Simulation summary

GLLB-SC gives 2H-ScCuO2 (space group P63/mmc) (+1% strain applied along the [0001] axis) a calculated smallest valence-to-conduction band gap at the same k-point of 4.687 eV. Experiment gives unstrained ScCuO2 (3-layer polytype, R-3m) an optical gap of 3.88 eV (powder, UV-vis absorption spectra). HISS gives Mg2Pb2SnS5 (space group R3m) (+2.4% uniaxial strain along [0001]) a calculated smallest valence-to-conduction band gap at the same k-point of 1.610 eV, an E(ε) − E(0) of 3.517 meV/atom and a uniaxial stress σ (positive in tension) of 2.134 GPa. HSE06 hybrid DFT gives AuInS2 (space group R-3m) (-1% strain applied along the [0001] axis) a calculated smallest valence-to-conduction band gap at the same k-point of 2.180 eV. HSE06 hybrid DFT gives monoclinic aluminum niobate ((001) biaxial strain, ε∥ = +2%, ε⊥ = 0) a calculated smallest valence-to-conduction band gap at the same k-point of 5.301 eV. DFT (PBEsol) gives NaZnTeH (space group R-3m) a calculated smallest valence-to-conduction band gap at the same k-point of 2.156 eV. HSE06 hybrid DFT gives RbBrF2 (space group P63/mmc) (+2.25% shear deformation between [0001] and [1-100]) a calculated smallest valence-to-conduction band gap at the same k-point of 4.628 eV. HSE12 gives Cu2ZnZrSe4 (space group I-42m) (+4.5% shear strain between [001] and [100]) a calculated smallest valence-to-conduction band gap at the same k-point of 2.183 eV. DD-RSH-CAM predicts that LiAgSO4 (space group I-4) has a calculated smallest valence-to-conduction band gap at the same k-point of 8.557 eV. BEEF-vdW gives zinc blende aluminum nitride (+2.4% shear deformation between [001] and [110]) a calculated smallest valence-to-conduction band gap at the same k-point of 4.049 eV. In experiments on AlN (F-43m), the smallest direct gap is 5.93 eV (film, spectroscopic ellipsometry). DFT (PBEsol) gives CaMgSeS (space group Amm2) (-3.6% strain applied along the [010] axis) a calculated smallest valence-to-conduction band gap at the same k-point of 2.501 eV. GW (G0W0@r²SCAN) predicts that Be2AsN3 (space group Cmc21) has a calculated smallest valence-to-conduction band gap at the same k-point of 5.876 eV. B1WC predicts that Ga2S2Te (space group Cc) (+3% strain applied along the [100] axis) has a calculated smallest valence-to-conduction band gap at the same k-point of 2.676 eV. r2SCAN meta-GGA predicts that LaTiTaO6 (space group P-31c) (+1% biaxial strain parallel to (0001)) has a calculated smallest valence-to-conduction band gap at the same k-point of 3.966 eV. GAM predicts that CaZn2TeO6 (space group R3) has a calculated smallest valence-to-conduction band gap at the same k-point of 2.480 eV. HSE06 hybrid DFT predicts that Cs2GeCl2I2 (space group I4/mmm) (on the lattice of Cs2SnCl2I2) has a calculated smallest valence-to-conduction band gap at the same k-point of 2.424 eV. B3LYP predicts that Ga3PAsSb (space group Cm) has a calculated smallest valence-to-conduction band gap at the same k-point of 1.376 eV.